DFT results

Compound & Space group & Functional & Remark & Formation energy per atom [eV per atom] & measured \\
\hline
TaWMo$_2$C$_4$ & P3m1 & MACE-MPA-0 (machine-learned potential) & - & -0.1 & - \\
LaMgHfAs$_3$ & P2$_1$/m & DFT (r2SCAN) & - & -1.2 & - \\
MnFe4Co2Ni & I4/mmm & MACE-MPA-0 (machine-learned potential) & - & 0.1 & - \\
In$_2$STe$_2$ & P2/m & BEEF-vdW & - & -0.3 & - \\
SrCuMnGe$_2$ & I$\bar{4}$m2 & MACE-MPA-0 (machine-learned potential) & - & -0.3 & - \\
Nb$_2$MoTe$_6$ & C2/m & rev-vdW-DF2 & - & -0.4 & - \\
VWMo$_2$Se$_8$ & Imm2 & TM & doubtful: it includes the strain energy of another functional's geometry & -0.7 & - \\
TeAsI & P3m1 & PBEsol+D3(BJ) & - & -0.3 & - \\
Al$_6$RhAgW$_4$ & P$\bar{3}$m1 & DFT (r2SCAN) & - & -0.2 & - \\
Ti$_6$W$_5$Co & Immm & DFT (PBEsol) & - & 0.0 & - \\
Er$_2$CuO$_4$ & I4/mmm & DFT (PBEsol) & - & -2.6 & - \\
Ca$_5$N$_2$SeS & Cm & DFT (r2SCAN) & - & -1.5 & - \\
Nb$_4$CrMoB$_4$ & P4/m & DFT (PBEsol) & - & -0.7 & - \\
Y5AgIn4 & P4/mmm & PET-OMat-S (machine-learned potential) & - & -0.5 & - \\
Zr2Ta2NbCo & C2/m & BLYP & doubtful: it includes the strain energy of another functional's geometry & -0.1 & - \\
ErAgIn & P-62m & SevenNet-l3i5 (machine-learned potential) & - & -0.4 & - \\
NiSi & C2 & DFT (r2SCAN) & - & -0.2 & NiSi (Pnma): formation enthalpy -89.9 kJ/mol (298 K) \\
perovskite MgGeO$_3$ & - & r2SCAN+D3(BJ) & - & -2.4 & MgGeO3 (phase not stated): formation enthalpy -1208.3 kJ/mol (298 K) \\
TiV$_3$Sn$_2$Ge$_2$ & P3m1 & DFT (PBEsol) & - & -0.1 & - \\
Sn$_5$Ge$_4$Si$_7$ & Pm & PET-MAD-S 1.6 (machine-learned potential) & - & 0.2 & - \\
IrCu$_7$ & P$\bar{6}$m2 & DFT (PBEsol) & - & 0.3 & - \\
Mn$_5$Co$_3$B$_8$ & Cm & PET-OMat-S (machine-learned potential) & - & -0.4 & - \\
Fe5Ga & P4/mmm & hybrid DFT (HSE06) & doubtful: it includes the strain energy of another functional's geometry & 0.0 & - \\
IrAg$_2$Cl$_6$ & R$\bar{3}$ & rVV10 & - & -0.7 & - \\
CoCu$_3$In$_4$ & P4/mmm & N12 & doubtful: it includes the strain energy of another functional's geometry & 0.1 & - \\
LaSb & F$\bar{4}$3m & SCAN+rVV10 & - & -0.8 & LaSb (Fm-3m): formation enthalpy -261.1 kJ/mol (300 K, direct-reaction isoperibol calorimetry) \\
Ta$_2$Si$_6$C$_7$Ge & R3m & PET-OMAD-S (machine-learned potential) & - & 0.0 & - \\
CsTlNaYCl$_6$ & F$\bar{4}$3m & DFT (r2SCAN) & - & -2.2 & - \\
In$_2$AlP$_2$As & I4/mmm & PET-OMAD-S (machine-learned potential) & - & -0.1 & - \\
Cu$_2$CdGeTe$_4$ & Ama2 & MACE-MPA-0 (machine-learned potential) & - & -0.2 & - \\
CsPdO$_6$Cl & P312 & DFT (LDA) & doubtful: it includes the strain energy of another functional's geometry & -0.5 & - \\
Mg$_4$CdHgTe$_6$ & P1 & BLYP+D3 & doubtful: it includes the strain energy of another functional's geometry & -0.8 & - \\